Simulation summary

Formula; Symmetry; System; experiment; Functional; Remark; Cell volume per atom [A^3/atom]
Ir1 Ni1 Si4; R-3m; -; -; DFT (PBE); -; 14.6
normal spinel Mg2TiO4; -; -; -; PBE+U; -; 11.1
Na2O; Fm-3m; -; volume 14.25 Å³/atom (diffraction); DFT (PBEsol); -; 14.1
LiH4GaO4; P2/m; -; -; PBE+D3(BJ); -; 7.6
TeBr2; P42/mnm; at 1 GPa; -; r²SCAN+D4; -; 38.8
zinc blende NbN; F-43m; -; NbN (Fm-3m): volume 10.52 Å³/atom (diffraction); DFT (PBE); -; 13.5
ilmenite-type LiTaO3; -; -; LiTaO3 (R3c): volume 10.57 Å³/atom (293 K, diffraction); DFT (PBE); -; 11.5
Ag1 Co2 Ni1; P3m1; -; -; EAM (force field); -; 12.8
Ga1 Ge2 Sb1 Te5; P3m1; (0001) biaxial strain, ε = +1%; -; DFT (LDA); -; 26.9
Sn2GeSi; P-4m2; -; -; DFT (PBEsol); -; 27.7
Pd3Sn; P-6m2; -; Pd3Sn (Pm-3m): volume 15.71 Å³/atom (diffraction); DFT (LDA); -; 16.2
SnGe2SiO8; C2/m; +1% biaxial strain in the (001) plane; -; rigid-ion Morse (force field); -; 9.8
wurtzite BeTe; P63mc; +1.5% biaxial strain in the (0001) plane; -; PET-MAD-S 1.6 (machine-learned potential); -; 23.3
GeSi2; Cm; -; -; GFN1-xTB (tight binding); -; 22.7
Mg4SSe3; R3m; -; -; MACE-MPA-0 (machine-learned potential); -; 26.2
KLaTe2; R-3m; -; volume 38.36 Å³/atom (diffraction); SevenNet-0 (machine-learned potential); -; 39.8
hexagonal CrSi2; -; uniaxial strain ε = +2.4% along [0001]; unstrained CrSi2 (P6422): volume 12.02 Å³/atom (diffraction); rSCAN; -; 11.8
ordered Sn0.5Ge0.5N; R3m; -; -; PET-OMat-S (machine-learned potential); -; 17.7
ordered W0.5Mo0.5N; Pmm2; -; -; DFT (r2SCAN); -; 10.1
AlB3As4; P-6m2; -; -; GFN1-xTB (tight binding); doubtful: it relaxed to a cell whose proportions differ from the given one's by over 8%; 18.3
Hg2SSe; Cm; -; -; DFT (PBEsol); -; 27.2
Hf1 O9 Pb3 Ti2; Pm; -; -; DFT (PBEsol); -; 13.1
Au1 Cu2 O4 Sb1; P2/m; -; -; DFT (PBEsol); -; 13.1
Al6 Co2 Ni1; P4/mmm; at 4 GPa; -; DFT (PBE); -; 14.6